| formula | space group | system | method | V/N [Å^3/atom] | experiment |
|---|---|---|---|---|---|
| tetragonal TiAu | P4/nmm | no spin | DFT-r2SCAN | 17 | TiAu (Pm-3m): volume 17.23 Å³/atom (diffraction) |
| monoclinic CoRuCl$_6$ | C2 | - | r2SCAN+U | 25 | - |
| Gd6CoCuCd | Immm | - | DFT-r2SCAN | 27 | - |
| LaSb2O5N | Cm | - | DFT-HSE06 | 14 | - |
| yavapaiite-type BaGe(PO$_4$)$_2$ | - | - | DFT-HSE06 | 13 | volume 12.95 Å³/atom (293 K, diffraction) |
| triclinic MgSO$_3$·5H$_2$O | P1 | - | r2SCAN+rVV10 | 8 | - |
| cubic Sr$_3$Hg$_3$Bi$_4$ | I-43d | - | r2SCAN+rVV10 | 31 | - |
| tetragonal LiLuO$_2$ | I4$_1$/amd | - | DFT-r2SCAN | 12 | - |
| monoclinic LaAcCu$_2$Te$_4$ | C2/m | - | HSEsol | 30 | - |
| hexagonal Li$_5$In | P6/mmm | - | DFT-r2SCAN | 19 | - |
| La2Ni3As4 | C222 | - | DFT-r2SCAN | 19 | - |
| rhombohedral CsAlTiO$_4$ | R3m | - | DFT-r2SCAN | 20 | - |
| Li2TcBr6 | C2/m | - | r2SCAN+rVV10 | 25 | - |
| tetragonal BeFeN$_2$ | I-42d | - | DFT-r2SCAN | 9 | - |
| tetragonal Zr$_2$Mn$_3$Co$_3$Ir$_2$ | I-4 | - | DFT-r2SCAN | 15 | - |
| LuCl3 | R-3 | - | r2SCAN+D4 | 29 | - |
| tetragonal LaFe$_2$P$_2$ | I4/mmm | - | DFT-PBE | 16 | - |
| CaCO3 | C2/c | - | DFT-r2SCAN | 12 | CaCO3 (R-3c): volume 12.25 Å³/atom (297 K, diffraction) |
| Cs2Te5 | Cmcm | - | r2SCAN+rVV10 | 42 | - |
| NaNbS2 | P63/mmc | - | DFT-r2SCAN | 18 | volume 17.81 Å³/atom (diffraction) |
| orthorhombic CrSF | Pmmn | - | r2SCAN+rVV10 | 15 | - |
| monoclinic Y$_2$CoAlO$_6$ | P2$_1$/c | - | DFT-PBE | 10 | - |
| tetragonal WOCl$_4$ | I4 | - | DFT-r2SCAN | 25 | volume 23.94 Å³/atom (diffraction) |
| Gd2CuS4 | C2/m | - | DFT-PBE | 22 | - |
| hexagonal Hf$_3$Ti$_2$Ga$_3$ | P6$_3$/mcm | - | DFT-r2SCAN | 18 | - |
| monoclinic Y$_2$Si$_2$O$_7$ | P2$_1$/c | - | DFT-r2SCAN | 12 | Y2Si2O7 (C2/m): volume 12.91 Å³/atom (100 K, diffraction) |
| TlAgF2 | P4/mmm | - | DFT-r2SCAN | 18 | - |
| rhombohedral Li$_2$MnTeO$_6$ | R-3 | - | DFT-PBEsol | 10 | - |
| monoclinic NO2 | P21/c | - | r2SCAN+D4 | 13 | volume 13.54 Å³/atom (228 K, diffraction) |
| Ca4Fe2Al2O11 | C2 | - | DFT-r2SCAN | 11 | - |
| orthorhombic RhO(OH) | P2$_1$2$_1$2$_1$ | no spin | DFT-r2SCAN | 8 | - |
| trigonal Hf$_2$SbS$_4$Br$_3$ | P-3 | - | DFT-PBE | 33 | - |